compound  space group  system  method  remark  average volume per atom [Å3/atom]  expt.
W2TaMo3  P2/m  -  r²SCAN  -  16  -
ordered Cd0.2Zn0.8O  I-4m2  -  GGA-PBEsol  -  13  -
CaGaAlSe2S2  P21  -  HSE  -  25  -
BaPbPtO3  C2/m  -  MACE-MPA-0 (machine-learned potential)  -  18  -
Cs2Na2HfTe4  C222  -  rev-vdW-DF2  -  43  -
Au  Im-3m  -  LDA  -  17  Au (Fm-3m): volume = 16.96 Å³/atom (diffraction)
Co2WSi3  P-4m2  -  optB86b-vdW  -  14  -
B2 RhGa  Pm-3m  -  HSE  -  13  volume = 13.55 Å³/atom (diffraction)
In4BiSb2Se  I-42m  -  r2SCAN+SOC  -  36  -
Ga3P2As  P3m1  -0.75% biaxial strain in the (0001) plane  GFN1-xTB (tight binding)  -  23  -
Mn2C  Pnnm  -  PET-OMat-S (machine-learned potential)  -  10  -
CrPd4  I4/m  -  r²SCAN  not the ground state  15  -
Sr3CaSO3  Pm-3m  -  r²SCAN  -  20  -
SrH2PbO2BrCl  Cm  +3% uniaxial strain along [100]  PET-OMat-S (machine-learned potential)  -  20  -
ordered Ba0.25Sr0.75O  Pm-3m  -  r2SCAN+D3(BJ)-ATM  -  18  -
MgCd3Zn2O6  P3m1  -  PET-MAD-S 1.6 (machine-learned potential)  -  14  -
ScZrTi2Sb2  I4mm  -  MACE-MPA-0 (machine-learned potential)  -  21  -
Ca5VO6  C2/m  +2% uniaxial strain along [010]  AM05  not the ground state  13  -
In2GaAl2Sb5  R3m  -  r²SCAN  -  32  -
NbIr3  P63/mmc  -  GGA-PBEsol  -  15  NbIr3 (Pm-3m): volume = 14.75 Å³/atom (diffraction)
HfZrAu8  P4/m  -  HSE  -  18  -
MnPd2Pb  Fm-3m  -  HSE  -  17  -
AuGeSb  P3m1  -  r²SCAN  -  22  -
ordered Mg0.5Zn0.5Pd  P4/mmm  -  HSE12s  -  15  -
wurtzite BeTe  -  -0.75% biaxial strain in the (11-20) plane  WC  -  22  -
Li5InO4  C2/m  -  r²SCAN  -  11  -
Cs3PS3  R3m  +1.5% uniaxial strain along [1-100]  BLYP  doubtful: it relaxed to a cell whose proportions differ from the given one's by over 8%  41  -
InB3P4  R3m  at 10 GPa  HSE  -  13  -
In2S2BrI  Pmm2  -  LDA  -  27  -
ordered InP0.875As0.125  F-43m  -  vdW-DF3-opt2  -  26  -
CaHfTiPt2  I-4m2  -  SCAN+rVV10  -  21  -
Ti3PtCo2  P4/mmm  -  PET-OMat-S (machine-learned potential)  -  14  -